First-principles data

NaAgNb2O6 (R3) by MACE-MPA-0 (machine-learned potential) => c44 25.89 GPa
Ge3C (P-4m2) by PET-OMAD-S (machine-learned potential) => c44 56.31 GPa, ν_VRH 0.290, empirically predicted hardness H_V 7.758 GPa, polycrystalline longitudinal elastic wave velocity v_l 5.514 km s⁻¹, shear sound speed (polycrystalline) 3.001 km s⁻¹, elastic Debye temperature θ_D 389.7 K
4H-Ge (P63/mmc) by DFT (PBE) => c44 37.00 GPa, ν_VRH 0.214, empirically predicted hardness H_V 6.427 GPa, polycrystalline longitudinal elastic wave velocity v_l 4.822 km s⁻¹, shear sound speed (polycrystalline) 2.909 km s⁻¹, elastic Debye temperature θ_D 332.1 K [experimental value: Ge (Fd-3m): Vickers hardness = 8 GPa, longitudinal speed of sound = 5.41 km/s, transverse speed of sound = 3.18 km/s (298 K, quasi-isotropic), Debye temperature = 375 K (single crystal, from elastic constants, measured elastic constants); Ge (diamond, Fd-3m): Poisson's ratio = 0.26 (300 K)]
In3Al5Sb8 (P3m1) by PET-MAD-S 1.6 (machine-learned potential) => c44 19.59 GPa, ν_VRH 0.283, empirically predicted hardness H_V 3.705 GPa, polycrystalline longitudinal elastic wave velocity v_l 4.112 km s⁻¹, shear sound speed (polycrystalline) 2.262 km s⁻¹, elastic Debye temperature θ_D 237.8 K
TaZrC (P3m1) by PET-OMat-S (machine-learned potential) => c44 46.54 GPa, ν_VRH 0.310, polycrystalline longitudinal elastic wave velocity v_l 5.084 km s⁻¹, shear sound speed (polycrystalline) 2.667 km s⁻¹, elastic Debye temperature θ_D 356.5 K
In2GaAlSe6 (P-6m2) by DFT (PBEsol) => c44 28.95 GPa, ν_VRH 0.363, polycrystalline longitudinal elastic wave velocity v_l 4.046 km s⁻¹, shear sound speed (polycrystalline) 1.875 km s⁻¹, elastic Debye temperature θ_D 216.9 K
hcp Fe (P63/mmc) by PET-OMat-S (machine-learned potential) => c44 107.8 GPa, ν_VRH 0.239, polycrystalline longitudinal elastic wave velocity v_l 6.460 km s⁻¹, shear sound speed (polycrystalline) 3.784 km s⁻¹, elastic Debye temperature θ_D 575.8 K [experimental value: Fe (Im-3m): Poisson's ratio = 0.293 (293 K, soft), longitudinal speed of sound = 5.85 km/s (polycrystal, 293 K); Fe (bcc, Im-3m): Debye temperature = 457 K (0 K, calorimetric); Fe (α, Im-3m): transverse speed of sound = 3.24 km/s (298 K)]
Pd (Fm-3m) by optB88-vdW => c44 71.72 GPa, ν_VRH 0.375, polycrystalline longitudinal elastic wave velocity v_l 4.511 km s⁻¹, shear sound speed (polycrystalline) 2.020 km s⁻¹, elastic Debye temperature θ_D 272.5 K [experimental value: C44 = 71.7 GPa (at room temperature, on a single crystal), Poisson's ratio = 0.385 (fcc), longitudinal speed of sound = 4.68 km/s, transverse speed of sound = 1.9 km/s (fcc), Debye temperature = 275 K (fcc, 298 K, calorimetric)]
ordered AlP0.5Sb0.5 (P-4m2) by PET-OMat-S (machine-learned potential) => c44 43.43 GPa, ν_VRH 0.264, empirically predicted hardness H_V 5.302 GPa, polycrystalline longitudinal elastic wave velocity v_l 5.670 km s⁻¹, shear sound speed (polycrystalline) 3.211 km s⁻¹, elastic Debye temperature θ_D 362.6 K
ordered YSc0.5Ga0.5N2 (I4/mmm) by DFT (PBE) => c44 120.5 GPa
Na3AuBr4 (I4/mmm) by PET-OMAD-S (machine-learned potential) => c44 6.79 GPa, ν_VRH 0.339, polycrystalline longitudinal elastic wave velocity v_l 2.710 km s⁻¹, shear sound speed (polycrystalline) 1.336 km s⁻¹, elastic Debye temperature θ_D 152.9 K
Fe7Co4Ni3 (P4mm) by MACE-MPA-0 (machine-learned potential) => c44 129.8 GPa
Au (Fm-3m) by DFT (r2SCAN) => c44 26.04 GPa, ν_VRH 0.443, polycrystalline longitudinal elastic wave velocity v_l 3.103 km s⁻¹, shear sound speed (polycrystalline) 0.993 km s⁻¹, elastic Debye temperature θ_D 129.4 K [experimental value: C44 = 42 GPa (fcc, 298 K), Poisson's ratio = 0.42, longitudinal speed of sound = 3.24 km/s (polycrystal, 295 K), transverse speed of sound = 1.19 km/s (polycrystal), Debye temperature = 165 K (fcc, 0 K, calorimetric)]
Pd2Zn3 (P4/mmm) by PET-OMat-S (machine-learned potential) => c44 60.93 GPa, ν_VRH 0.364, polycrystalline longitudinal elastic wave velocity v_l 4.143 km s⁻¹, shear sound speed (polycrystalline) 1.917 km s⁻¹, elastic Debye temperature θ_D 263.1 K
HfZr2CN2 (P3m1) by PET-OMAD-S (machine-learned potential) => c44 176.7 GPa
Sr2TiPbO6 (Fm-3m) by WC => c44 52.80 GPa